Compound & Symmetry & Case & Theory & Remark & Result & experiment \\
\hline
CuAl2-type NiTa$_2$ & - & - & DFT (r2SCAN) & - & volume 15.5 Å³/atom & volume = 15.55 Å³/atom (diffraction) \\
K5NaP2 & P3m1 & - & SevenNet-0 (machine-learned potential) & - & volume 34.2 Å³/atom & - \\
Zn$_3$HgSTe$_3$ (11-20) & P3m1, #156 & 4.2 Å film & DFT (r2SCAN) & - & ionization energy 5.82 eV & - \\
In$_3$TiSc$_{12}$ & P4/mmm, #123 & - & PBEsol+DMFT & - & largest lasting moment of a d shell in the paramagnet 0.459 μB; largest instantaneous moment of a d shell 1.764 μB & - \\
Mg$_4$Sr (110) & I4/m, #87 & 20.3 Å film & rev-vdW-DF2 & - & work function 3.92 eV & - \\
RhNb (110) & Pmma, #51 & 5.1 Å film & r²SCAN+rVV10 & doubtful: it includes the strain energy of another functional's geometry & surface energy 2.88 J/m2 & - \\
In$_2$Sc$_3$Te$_6$ (110) & C2/m, #12 & 17.8 Å film & r²SCAN+D3(BJ)-ATM & doubtful: it includes the strain energy of another functional's geometry & surface energy 0.49 J/m2 & - \\
Sc2O2ClBr & Pmm2 & sheet, 2 layers & r²SCAN+D3(BJ)-ATM & doubtful & ionization energy 7.76 eV & - \\
NiRhCaSi$_2$ (100) & I-4m2, #119 & 7.9 Å film & MS-B86bl & - & density of states within about 0.2 eV of the Fermi level 0.646 states/eV per atom & - \\
Sb$_4$Se$_3$Te$_3$ (010) & Immm, #71 & 9.1 Å film & HLE17 & - & density of states within about 0.2 eV of the Fermi level 0.568 states/eV per atom & - \\
SnZn$_8$Au$_6$ & R-3, #148 & Ga$_{\mathrm{Zn}}$ center (6-fold site), 1 in 16 & DFT (r2SCAN) & doubtful: it includes the strain energy of another functional's geometry & substitution energy 0.08 eV & - \\
BiY$_2$O$_2$ & I4/mmm, #139 & Hf$_{\mathrm{Y}}$ center, 1 in 10 & DFT (PBEsol) & - & lattice constant a 3.826 Å; lattice constant c 13.05 Å; mean distance from the doped site to its 4 nearest neighbours 2.059 Å; change in volume per atom -2.779 % & - \\
GaAl3N2P2 & Cm & (010) surface, 8.6 Å film & hybrid DFT (HSE06) & - & ionization energy 5.42 eV & - \\
RuKTeO$_6$ & P312, #149 & K$_{\mathrm{i}}^{0}$ center, 27-atom cell, from the pure elements & r²SCAN+D3(BJ) & not the ground state; doubtful: it includes the strain energy of another functional's geometry & defect formation energy -3.20 eV & - \\
Rh$_3$NiMo$_4$Ti$_8$ & Pm-3m, #221 & - & PET-OMat-S (machine-learned potential) & - & shear modulus (Hill average) 70.79 GPa; Young's modulus (Hill average) 187.5 GPa; highest zone-centre vibration of the computed cell 310.1 cm⁻¹; energy of mixing from Ti2MoNi and Ti2MoRh in the Fm-3m structure 2.942 meV/atom; Poisson's ratio (Hill average) 0.324; longitudinal speed of sound in a polycrystal 5.901 km/s & - \\
Ge2VF8 & C2/m & - & N12 & - & largest spin moment on one atom 0.956 μB & - \\